Formula & Space group & Case & experimental value & Functional & Cell volume per atom [Å3/atom] \\
\hline
tetragonal AsLuS & P4/nmm & - & - & DFT-r2SCAN & 20 \\
ZnMo2O4 & Fd-3m & - & - & r2SCAN+U & 12 \\
monoclinic BrI$_6$Na$_3$ & C2/m & without spin polarization & - & r2SCAN+rVV10 & 37 \\
rhombohedral ordered Hf$_{0.5}$Zr$_{0.5}$O$_2$ & R$\bar{3}$m & - & - & DFT-r2SCAN & 11 \\
wolframite-type gallium tantalate & P2/c & - & - & DFT-r2SCAN & 11 \\
monoclinic Cl$_4$I$_4$Si$_3$ & C2 & - & - & rev-vdW-DF2 & 36 \\
monoclinic thallium silver tin telluride (Tl$_2$Ag$_2$SnTe$_4$) & P2/c & - & - & r2SCAN+rVV10 & 32 \\
Mn4SeS3 & P-6m2 & - & - & DFT-r2SCAN & 18 \\
NdN & Fm-3m & - & volume 17.08 Å³/atom (diffraction) & DFT-r2SCAN & 17 \\
GaP & P6422 & - & GaP (F-43m): volume 20.24 Å³/atom (diffraction) & DFT-r2SCAN & 18 \\
orthorhombic TiCoIrPd intermetallic & Pmmm & - & - & DFT-r2SCAN & 14 \\
tetragonal cesium magnesium fluoride (Cs$_3$Mg$_2$F$_7$) & I4/mmm & - & - & DFT-r2SCAN & 17 \\
CaGa2N2 & R-3m & - & - & DFT-r2SCAN & 13 \\
TlAs3O8 & P-3 & - & - & r2SCANh & 15 \\
cubic K$_3$SbSe$_3$ & P2$_1$3 & - & volume 33.51 Å³/atom (diffraction) & r2SCAN+rVV10 & 33 \\
trigonal potassium lithium beryllium arsenide (KLiBe$_2$As$_2$) & P$\bar{3}$m1 & - & - & r2SCAN+rVV10 & 19 \\